DFT results

With PBE+D3(BJ), we obtain for a neutral N vacancy (site 1 of 2) in beta-Si3N4 [P63/m] (28-atom cell) a total magnetic moment per cell of 0.999 μB and a maximum atom-resolved spin moment of 0.103 μB. Calculations on C-site N in Si4GeC3 [No. 215] (8.33% N doping) with WC yield an electronic DOS in a window of about ±0.4 eV centered on the Fermi energy of 0.061 states/eV per atom. With LDA, we obtain for TiSiC2 [No. 8] a theoretical largest E_g near the Fermi energy of 0.597 eV and a theoretical occupied-unoccupied gap of 0.597 eV. Calculations on the (110) surface of rock-salt BaTe [Fm-3m] (9.8 Å film) with HSE06 yield a theoretical direct gap E_g,dir of 2.505 eV. Calculations on Cd2Zn3S3Se2 [No. 160] with LDA yield a ΔH_f of -0.70 eV atom⁻¹. Calculations on the (001) surface of monoclinic GaAlO3 [C2/m] (22.0 Å film) with LDA yield a conduction band minimum below the vacuum level of 5.44 eV. Calculations on a sheet of Bi2Sb2SeSTe4 with AM05 (remark: doubtful) yield an ionization potential of 5.80 eV. Calculations on the (0001) facet of alpha-quartz silicon(IV) oxide [No. 152] (slab thickness = 9.2 Å) with optB88-vdW yield a theoretical E_g of 3.66 eV. Experiment gives bulk SiO2 (quartz, P3121) a band gap of 9.0 eV (approximate). Calculations on the (100) facet of Hf2Zr2AuCu [No. 12] (slab thickness = 11.2 Å) with PBEsol yield a work function φ of 4.02 eV. Calculations on Bi-site Ag in KBi2 [No. 227] (1 in every 16 substituted) with PBE (remark: doubtful: the k-mesh, or the interpolation on it, may be too coarse) yield an energy of substitution of 0.68 eV. With MEAM (force field), we obtain for Si3C [No. 115] an average volume per atom of 15.2 A^3/atom. Calculations on the (11-20) facet of ordered Ga0.75Al0.25As [No. 160] (slab thickness = 4.0 Å) with r²SCAN yield a conduction band minimum below the vacuum level of 3.63 eV. Calculations on ordered CdS0.5Se0.5 [No. 31] with Stillinger-Weber (force field) yield an average volume per atom of 26.2 A^3/atom. Calculations on a 2D sheet of orthorhombic tin(II) selenide [No. 62] (1-layer) with LDA yield a theoretical direct gap E_g,dir of 0.858 eV. When bulk SnSe (orthorhombic (GeS-type, Pnma)) is measured, the smallest direct gap is 1.07 eV (single crystal, 20 K, photoreflectance). Calculations on Hf2SnS6 [No. 12] with PW91 yield a hole effective mass m_h* harmonically averaged over directions of 0.632 mₑ. Calculations on ordered NbAs0.25P0.75 [No. 5] with r²SCAN yield an electronic DOS in a window of about ±0.4 eV centered on the Fermi energy of 0.230 states/eV per atom. With PBEsol, we obtain for Cr substituting for Ir in IrO2 [P42/mnm] (1 in 8) an energy of substitution of -3.30 eV. Calculations on a (001) film of VPt2 (about 13 Å thick, with Ni for the outermost Pt) with PBE yield a mean nearest-neighbor separation of 2.613 Å, a thickness t measured between outermost atomic centres of 10.80 Å and a shortest interatomic distance between a substituted site and the remainder of the film of 2.521 Å. With r²SCAN, we obtain for a 2D sheet of Bi2PV3C6 (remark: doubtful) an ionization potential of 6.09 eV. Calculations on CsCl-type IrAl with PBEsol yield a unit-cell edge length a of 2.990 Å, a ρ_calc of 13.61 g/cc, a mean nearest-neighbor separation of 2.590 Å and a mean interatomic distance between aluminum and its 8 nearest neighbouring atoms of 2.590 Å. In experiments on IrAl (Pm-3m), a = 2.983 Å (powder) and the density is 13.709 g/cm³ (X-ray). Calculations on Ca3Cu2O4Cl2 [No. 139] with r²SCAN yield a unit-cell edge length a of 3.836 Å and a unit-cell parameter c of 21.53 Å. Experimentally, it has a = 3.861 Å (powder). With PBEsol, we obtain for Ga-site Pb in hexagonal gallium mononitride (1 in every 18 substituted) a total magnetic moment per cell of 0.926 μB and a maximum atom-resolved spin moment of 0.160 μB. Calculations on LuNi2B2C (lutetium nickel borocarbide) [No. 139] with PBEsol yield an electronic DOS in a window of about ±0.2 eV centered on the Fermi energy of 0.485 states/eV per atom. With PBE, we obtain for HfGeSi4N8 [P1] (remark: doubtful: it includes the strain energy of another functional's geometry) an energy of mixing ΔE_mix (reference states: GeSi2N4 and HfSi2N4, both in space group Cc) of 60.39 meV/atom. Calculations on a neutral Sr vacancy in SrI2 (strontium diiodide) [No. 225] (24-atom supercell, Sr-rich conditions) with RPBE yield a formation energy of 6.61 eV. With PBE, we obtain for the (11-20) facet of Sr2Cl2BrI [No. 160] (slab thickness = 7.2 Å) a conduction band minimum below the vacuum level of 2.12 eV. Calculations on the (11-20) facet of BeMgO2 [No. 156] (slab thickness = 6.1 Å) with PBE yield an ionization potential of 5.60 eV. Calculations on the (010) facet of IrPtSi2 [No. 11] (slab thickness = 5.3 Å) with PBE (remark: doubtful: it includes the strain energy of another functional's geometry) yield a surface formation energy of 1.83 J/m^2. With PBE, we obtain for AgCu4Al5 [C2/m] a unit-cell edge length a of 12.36 Å, a lattice parameter b of 4.120 Å and a unit-cell parameter c of 7.114 Å. Calculations on the (11-20) surface of CdZnTe2 [R3m] (4.4 Å film) with PBEsol+D3(BJ) yield an ionization potential of 5.44 eV. With PBEsol, we obtain for LiCuAl10O16 [No. 10] a VRH shear modulus G of 108.2 GPa, a Young's modulus (Voigt–Reuss–Hill average) of 276.8 GPa, a highest phonon frequency at q = 0 for the cell used in the calculation of 815.4 cm⁻¹ and an energy of mixing ΔE_mix (reference states: LiAl5O8 and CuAl5O8, both in space group Pmna) of 2.612 meV/atom. With PBEsol, we obtain for the (10-10) facet of HfTi2N3 [No. 164] (slab thickness = 10.6 Å) (remark: doubtful: the average over energy may be far from the value at the Fermi level itself, and can even change the other way) an electronic DOS in a window of about ±0.2 eV centered on the Fermi energy of 0.449 states/eV per atom.